Calculated properties

[non-SCC DFTB+LJ (tight binding)] cubic diamond (carbon), (110) face, 5.0 Å film, hydrogen-capped: calculated direct band gap = 8.946 eV [measured: bulk C (diamond, Fd-3m): smallest direct gap = 7.3 eV (298 K)]
[HSEsol] Al2AsSb in P3m1: calculated energy band gap = 0.9 eV
[PET-MAD-S 1.6 (machine-learned potential)] B1 hafnium(III) nitride: atomic volume = 12 Å³/atom [measured: volume = 11.53 Å³/atom (diffraction)]
[r²SCAN] ScAl5N6 in #146, neutral missing N atom (site 1 of 4), 24-atom cell: total spin moment per cell = 0.999 μB, maximum atom-resolved spin moment = 0.061 μB